- AlAsInP (No. 25), +2% axial strain in the [100] direction: PET-OMAD-S (machine-learned potential) volume 24.2 Å³/atom
- ordered ReS1.5Se0.5 (No. 156): rVV10 volume 19.0 Å³/atom
- ordered Mg0.5Zn0.5O (No. 26): PBEsol+D3(BJ) volume 11.7 Å³/atom
- alpha′-Ag3In (No. 221), biaxially strained by +1.5% in the (110) plane: SevenNet-l3i5 (machine-learned potential) volume 19.2 Å³/atom [experiment: unstrained Ag3In (Pm-3m): volume 17.79 Å³/atom (diffraction)]
- La2NP (No. 166): r2SCAN volume 22.9 Å³/atom
- Hf3N2 (No. 160): r2SCAN+rVV10 volume 13.7 Å³/atom
- CdI2-type hafnium diselenide: PET-OMAD-S+D3(BJ) (machine-learned potential) volume 22.5 Å³/atom
- wurtzite indium nitride: PBE+D3 volume 16.2 Å³/atom [experiment: volume 15.39 Å³/atom (diffraction)]
- Si4Ta3Zr (No. 25): PBE volume 16.6 Å³/atom
- Cs2SnPbCl6 (P4/mmm), -1% biaxial strain in the (001) plane: PET-MAD-S 1.6+D3(BJ) (machine-learned potential) volume 34.4 Å³/atom
- GeHfSi3Ti3 (No. 6): rSCAN volume 15.6 Å³/atom
- AsGaInSb (No. 25), biaxially strained by -2.4% in the (001) plane: PBE volume 29.1 Å³/atom
- Co7Si4 (No. 187), AFM, alternating (11-20) planes: PBE volume 11.3 Å³/atom
- CrMoN2 (No. 164), 2 GPa: r2SCAN (remark: doubtful) volume 9.0 Å³/atom
- O8Ta3W (No. 47), +0.8% axial strain in the [100] direction: PET-MAD-S 1.6 (machine-learned potential) volume 11.6 Å³/atom
- CoAgSi2 (Pmc21), -3% biaxial strain in the (100) plane: MACE-MPA-0 (machine-learned potential) (remark: doubtful: it relaxed to a cell whose proportions differ from the given one's by over 8%) volume 13.9 Å³/atom
- C6Si5Zr (No. 157): PBEsol volume 11.3 Å³/atom
- Ta3Si3C4Ge2 (P3m1), at 20 GPa: PBE volume 13.1 Å³/atom
- high quartz (silica): PET-OMAD-S (machine-learned potential) volume 13.9 Å³/atom [experiment: volume 13.23 Å³/atom (diffraction)]
- antifluorite lithium telluride, 1.5 GPa: r2SCAN volume 21.8 Å³/atom [experiment: Li2Te (Fm-3m) at ambient pressure: volume 22.93 Å³/atom (diffraction)]
- BrCl2CsPb perovskite (No. 123), +1.5% axial strain in the [001] direction: PET-MAD-S 1.6 (machine-learned potential) volume 38.8 Å³/atom
- Sc3Zn (No. 221): PBEsol volume 20.4 Å³/atom
- tin dioxide (No. 180): AM05 volume 22.8 Å³/atom [experiment: SnO2 (P42/mnm): volume 11.91 Å³/atom (diffraction)]
- O6SnSr2Zr (No. 87), biaxially strained by +2% in the (110) plane: rigid-ion Morse (force field) volume 14.2 Å³/atom